Computed values

We ran a thermal average over PBEsol's bands (fitted to HSE06's, with spin-orbit coupling) on B3 BeTe (carriers: both) and found that its m*_h,cond (HSE06 bands) is 0.391 mₑ. We ran r2SCAN+rVV10 on CdTiSnS4Cl2 (P3m1) and found that its E_form is -1.12 eV/atom. When Sc6Fe16Ga7Sb (I4/mmm) is calculated with r²SCAN, the bulk elastic modulus is 109 GPa. We ran r²SCAN on CaAu2Si2 (I4/mmm) and found that its visible light transmittance of a film 10 nm thick is 35 %, its −ε′/ε″ (633 nm) is 0.00, its reflectivity at 633 nm is 41 % and its polarization contrast in reflectance at 633 nm is 19 points. We ran Boltzmann equation in PET-MAD, on a structure that the potential relaxed and DFT didn't on ordered Bi3Sb1.5As0.5 (R3m) (temperature: 300) and found that its orientationally averaged κ_ph at T = 300 K from the BTE with MLIP force constants is 2.74 W/m·K, its mean lattice contribution to the thermal conductivity at 300 K with all elements monoisotopic (Boltzmann equation, machine-learnt potential) is 2.74 W/m·K, its average phonon linewidth-to-frequency ratio at 300 K from the Boltzmann transport equation with a machine-learned interatomic potential is 0.86 %, its off-diagonal fraction κ_OD/κ_L at 300 K (phonon Boltzmann transport, MLFF) is 3.00 %, its four-phonon scattering rate normalized to the total rate for heat-carrying phonons at 300 K (BTE with MLP force constants) is 28.8 % and its phonon mean free path at 50% cumulative lattice thermal conductivity at 300 K (BTE, machine-learning potential) is 25.5 nm. When ZrCuSiAs-type LaZnAsO (P4/nmm) (temperature: 300) is calculated with Boltzmann equation in PET-MAD, on a structure that the potential relaxed and DFT didn't, the orientationally averaged κ_ph at T = 300 K from the BTE with MLIP force constants is 5.79 W/m·K, the κ_L along the highest-κ_L direction (BTE, MLIP, 300 K) is 7.46 W/m·K, the lattice thermal conductivity along the least conductive direction at 300 K (BTE, machine-learned potential) is 2.44 W/m·K, the ratio of κ_L along the most conductive direction to that along the least conductive at 300 K (Boltzmann transport, ML interatomic potential) is 3.07, the mean lattice contribution to the thermal conductivity at 300 K with all elements monoisotopic (Boltzmann equation, machine-learnt potential) is 5.82 W/m·K and the average phonon linewidth-to-frequency ratio at 300 K from the Boltzmann transport equation with a machine-learned interatomic potential is 2.18 %. We ran r2SCAN+rVV10 on K2PdTe (Cmcm) and found that its mean atomic volume is 30.4 A^3/atom. We ran r²SCAN on RuAs4 (P21/c) (carriers: holes, per-atom: 0.1) and found that its r2SCAN superconducting transition temperature at a doping of 0.1 holes per atom is 5.2 K, its r2SCAN superconducting transition temperature from anisotropic theory with 0.1 holes per atom is 5.0 K, its λ (r2SCAN, 0.1 holes/atom) is 0.69 and its logarithmic average phonon frequency ω_log at 0.1 holes per atom in r2SCAN is 14.4 meV. We ran strained cells' stresses (r2SCAN) on triclinic RuP4 (temperature: 600, bands: hse06, carriers: holes, doping: 19) and found that its P-wave modulus (AMSET input) is 312 GPa. When TaV2O4F2 (P42/mnm) is calculated with r²SCAN, the E_form is -2.91 eV/atom. When La3VO6 (Cmc21) is calculated with Boltzmann equation in r2SCAN+U, the relative contribution of phonon coherences to the lattice thermal conductivity at 300 K (BTE, r2SCAN+U) is 15.45 % and the mean relative phonon linewidth at 300 K (r2SCAN+U) is 2.9 %. When the (131) facet of CsYAgTe3 (Cmcm) is calculated with r2SCAN+rVV10, the surface energy σ is 0.39 J m⁻². When α-AlF3 (R-3c) is calculated with r²SCAN, the E_form is -3.87 eV/atom. Experimentally, it has a formation enthalpy of -1510 kJ/mol (trigonal, 298.15 K). When MgIn2Se4 (R-3m) is calculated with r2SCAN+rVV10, the lattice thermal conductivity along the a axis at 300 K from the Boltzmann transport equation with r2SCAN is 8.90 W/m·K, the lattice contribution to the thermal conductivity along b at 300 K (Boltzmann transport, r2SCAN meta-GGA) is 8.90 W/m·K, the κ_L,c(300 K) from DFT (r2SCAN) + phonon BTE is 1.45 W/m·K, the phonon mean free path at 50% cumulative lattice thermal conductivity at 300 K (BTE, r2SCAN) is 47.8 nm, the isotopically pure average lattice thermal conductivity at 300 K (r2SCAN, BTE) is 6.52 W/m·K and the Γ_4ph/Γ_total of heat-carrying phonons at 300 K (r2SCAN, BTE) is 15.0 %. We ran r2SCAN, from the optical spectrum on Rb2LiCu5Se6 (P-4m2) and found that its plasma frequency ω_p of the free electrons is 2.47 eV. We ran HSE06+D3 on Ge(TeO3)2 (P-3) and found that its mean atomic volume is 14.9 A^3/atom. In experiments on Ge(TeO3)2 (P21/c), the volume is 14.81 Å³/atom (293 K, diffraction). When Cu2ZnSiSeS3 (Cm) is calculated with HSE, the mean atomic volume is 19.0 A^3/atom. We ran rev-vdW-DF2 on Pb3BiAuS5 (Cm) and found that its E_form is -0.43 eV/atom. When TaCo4Ga3 (I4/mmm) is calculated with r²SCAN, the density is 10.56 g/cc, the formation energy ΔE_cp relative to the most competing phases is 15 meV/atom, the atomisation energy per atom is 4.69 eV/atom and the DOS(E_F) is 0.27 per eV per atom. When Ta2H3 (Pn-3m) is calculated with r²SCAN, the theoretical band gap is 0.00 eV. We ran derived from displacements and Berry phases for the dielectric response (r2SCAN) on MnTi2O5 (C2/c) and found that its lowest polar transverse optical phonon frequency ω_TO is 127 cm-1. We ran r2SCAN+rVV10 on Hg2PoTe (P2/m) and found that its E_form is -0.09 eV/atom. We ran r²SCAN on the (311) facet of Sr6Mg23Bi (Fm-3m) and found that its surface energy σ is 0.70 J m⁻². When the (001) facet of Hf2ZrN4 (Cmcm) is calculated with r²SCAN, the valence band maximum below the vacuum level is 5.45 eV. We ran r2SCAN+U on HfVO3 (R3c) and found that its density is 7.87 g/cc and its formation energy ΔE_cp relative to the most competing phases is 34 meV/atom. When NaInTe2 (I-42d) is calculated with r²SCAN, the net magnetization is 0.00 μB/atom. When Zn2InPSe2 (P3m1) (temperature: 300) is calculated with HSE, the maximum directional lattice thermal conductivity κ_lat at T = 300 K (BTE with HSE06 force constants) is 13.90 W/m·K, the Tr(κ_L)/3 of the isotope-pure crystal at 300 K from the phonon Boltzmann equation with HSE06 is 14.05 W/m·K, the four-phonon scattering fraction for heat-carrying phonons at 300 K (BTE, HSE06) is 14.8 %, the MFP below which phonons contribute 50% of κ_lat at 300 K (HSE06, BTE) is 118.8 nm, the lattice thermal conductivity along the a axis at 300 K from the Boltzmann transport equation with HSE06 is 13.90 W/m·K and the κ_lat along the b axis at 300 K from the phonon Boltzmann equation in HSE06 is 13.90 W/m·K. We ran r²SCAN on Li2Ru6Ag5Ge2Si3 (P4/mmm) and found that its theoretical band gap is 0.00 eV. We ran r2SCAN+rVV10 on Sr4O3 (R-3m) and found that its density is 4.51 g/cc, its formation energy ΔE_cp relative to the most competing phases is 71 meV/atom, its atomisation energy per atom is 4.87 eV/atom and its DOS(E_F) is 0.19 per eV per atom. We ran GGA-PBEsol on Ti2GaN (P63/mmc) and found that its ρλ product is 16.0 10⁻¹⁶ Ω m², its best-axis resistivity scaling figure of merit ρ_0 × λ is 13.9 10⁻¹⁶ Ω m², its product of bulk resistivity and mean free path along the least favourable axis is 17.2 10⁻¹⁶ Ω m², its transport spin polarization (negative if minority spins dominate) is 0.00 % and its largest plasma frequency divided by the smallest is 1.02. We ran r2SCAN+rVV10 on Mg2SnSe4 (Pnma) (temperature: 300) and found that its κ_L,c(300 K) from DFT (r2SCAN) + phonon BTE is 2.84 W/m·K. When ThP (Fm-3m) is calculated with r²SCAN, the r.m.s. velocity on the Fermi surface is 6.97 10⁵ m/s, the plasma energy along the a direction is 5.68 eV, the plasma frequency ω_p along b is 5.68 eV and the ω_p,c is 5.68 eV.